Calculated properties

Ni$_{6}$Pt$_{2}$CoFe$_{3}$ (space group No. 6) by r2SCAN+rVV10 → magnetic moment per atom 1.32 μB per atom
Cu$_{3}$AsS$_{4}$ (space group No. 215), P at the Cu position (P$_{Cu}$), substitution level 1/12 by DFT-r2SCAN → avg. dopant–NN distance (4 neighbors) 2.063 Å, relative change in volume per atom 3.244 %
wolframite-type MoMgO$_{4}$, Ti at the Mo position (Ti$_{Mo}$), substitution level 1/4 by MN15 (remark: doubtful) → theoretical largest energy gap near the Fermi level 4.319 eV [experiment: undoped MoMgO4 (C2/m): band gap 4.97 eV (single crystal, optical absorption edge)]
ordered BaMg$_{2}$In$_{1.5}$Ga$_{0.5}$ (space group No. 21), Sn at the In position (Sn$_{In}$) (5-fold site), substitution level 1/9 by DFT-r2SCAN → substitution energy -0.71 eV
GaCuNb$_{4}$C$_{2}$ (space group No. 187), (11$\bar{2}$0) face, 6.2 Å thick film by DFT-PBEsol → surface energy 2.61 J/m2
ZnAuGe (space group No. 216), (110) face, 10.7 Å thick film by DFT (LDA) → work function Φ 4.87 eV
PtCoFe$_{2}$B$_{2}$ (space group No. 42), (110) face, 3.7 Å thick film by DFT-r2SCAN → density of states within about 0.2 eV of the Fermi energy 0.537 states/eV per atom, spin polarisation in the vicinity of the Fermi level -40.42 %, largest local magnetic moment (spin contribution) 3.074 μB
TiPtCu4 (space group F-43m) by DFT-HSE06 → density of states within about 0.4 eV of the Fermi energy 0.314 states/eV per atom
Ga$_{4}$PdSr (space group No. 63) by DFT-r2SCAN → volume per atom 19.6 A^3/atom
MnB$_{2}$ (space group No. 191), Ga at the B position (Ga$_{B}$), substitution level 1/16 by DFT-PBEsol → a 3.051 Å, cell parameter along the c axis 2.922 Å, avg. dopant–NN distance (3 neighbors) 1.963 Å, relative change in volume per atom 5.980 %
NiNb (space group No. 123), (110) face, 7.6 Å thick film by PET-OMat-S (machine-learned potential) → surface energy 2.17 J/m2
AlZn$_{2}$Pt$_{5}$ (space group No. 55), Au at the Pt position (Au$_{Pt}$) (next to 1 Al, 7 Pt and 4 Zn), substitution level 1/20 by rev-vdW-DF2 (remark: doubtful: it includes the strain energy of another functional's geometry) → substitution energy 0.29 eV
Al$_{6}$C$_{3}$N$_{2}$ (space group No. 166) by DFT-r2SCAN → a 3.256 Å, cell parameter along the c axis 40.25 Å [experiment: a = 3.248, c = 40.03 Å (X-ray diffraction)]
Y$_{6}$GeP$_{2}$Se$_{3}$ (space group No. 2), neutral vacant Se site (Va$_{Se}$) (site 1 of 2), 36 atoms/cell by DFT-r2SCAN → mean outward relaxation of the nearest neighbours around the defect -0.001 Å, maximum host-atom displacement Δr$_{max}$ 0.019 Å
L21 SnNi$_{2}$Nb, In at the Sn position (In$_{Sn}$), substitution level 1/8 by PET-MAD-S 1.6 (machine-learned potential) → substitution energy 0.00 eV
Cu$_{2}$NiRu (space group No. 160), (11$\bar{2}$0) face, 6.4 Å thick film by DFT-r2SCAN (remark: doubtful: the cells may be in different spin or electronic states, so their differences needn't come from the stated change) → work function Φ 4.37 eV
MnAsS$_{4}$ (space group No. 12), 2D sheet, N = 2 layers by DFT-r2SCAN → work function Φ 5.69 eV
Ga$_{4}$InPt$_{3}$La$_{2}$ (space group No. 21) by r2SCAN+rVV10 → density of states within about 0.4 eV of the Fermi energy 0.523 states/eV per atom
BeMgSi$_{2}$As$_{3}$P (space group No. 1) by DFT (LDA) (remark: doubtful: it includes the strain energy of another functional's geometry) → alloy formation enthalpy from the I$\bar{4}$ parent compounds MgBeSi$_{2}$As$_{4}$ and MgBeSi$_{2}$P$_{4}$ 2.353 meV per atom
Hf$_{2}$CN$_{4}$ (space group No. 164) by DFT-HSE06 → volume per atom 12.3 A^3/atom
ordered Ga$_{0.5}$Al$_{0.5}$P$_{0.5}$As$_{0.5}$ (space group No. 25), neutral Ga antisite on the As site (Ga$_{As}$), 32 atoms/cell by DFT-HSE06 → theoretical highest occupied to lowest unoccupied eigenvalue gap 0.100 eV, largest local magnetic moment (spin contribution) 0.001 μB
Rb2SrZn2S4 (space group C2/m) by DFT (LDA) → hole eff. mass (directional harmonic avg.) 0.932 mₑ
ordered In$_{0.5}$Ga$_{0.5}$P$_{0.75}$As$_{0.25}$ (space group No. 38) by DFT-r2SCAN → a 4.047 Å, b-axis length 8.065 Å, cell parameter along the c axis 11.53 Å
NbGeAs (space group No. 129), (100) face, 7.1 Å thick film by DFT-r2SCAN → surface energy 1.64 J/m2
Al$_{4}$PtCo$_{3}$ (space group No. 146) by PBEsol+SOC → theoretical electronic band gap 0.00 eV
ZnRu$_{5}$Ta$_{4}$ (space group No. 123), (110) face, 8.9 Å thick film by DFT-r2SCAN (remark: doubtful) → density of states within about 0.2 eV of the Fermi energy 0.525 states/eV per atom
TaSrBa$_{2}$O$_{6}$ (space group No. 14), F at the O position (F$_{O}$) (site 2 of 3), substitution level 1/24 by DFT-PBEsol → substitution energy -3.47 eV
CaSrSi (space group No. 216), neutral Ca antisite on the Sr site (Ca$_{Sr}$), 24 atoms/cell by DFT-r2SCAN → mean outward relaxation of the nearest neighbours around the defect -0.051 Å, maximum host-atom displacement Δr$_{max}$ 0.051 Å
W$_{3}$Nb$_{13}$ (space group No. 38), neutral vacant Nb site (Va$_{Nb}$) (site 6 of 7), 32 atoms/cell by HISS → density of states within about 0.4 eV of the Fermi energy 0.906 states/eV per atom
CrRaS$_{2}$, (001)-oriented film, approximately 9 Å thick, indexed in the ordered unit cell, with Se on the outermost S sites by DFT-PBEsol → density of states within about 0.2 eV of the Fermi energy 0.146 states/eV per atom, spin polarisation in the vicinity of the Fermi level 70.95 %, largest local magnetic moment (spin contribution) 3.321 μB
NiFeZrSi$_{2}$ (space group No. 119) by DFT-r2SCAN → density of states within about 0.2 eV of the Fermi energy 0.497 states/eV per atom, G$_{VRH}$ 116.4 GPa, Hill Young's modulus E$_{H}$ 290.6 GPa, elastic modulus C$_{11}$ 323.7 GPa, elastic modulus C$_{12}$ 128.4 GPa, elastic modulus C$_{13}$ 123.1 GPa
Co$_{9}$WTi$_{2}$ (space group No. 160), neutral Ti antisite on the Co site (Ti$_{Co}$) (site 1 of 3), 36 atoms/cell by DFT-PBEsol → density of states within about 0.4 eV of the Fermi energy 1.166 states/eV per atom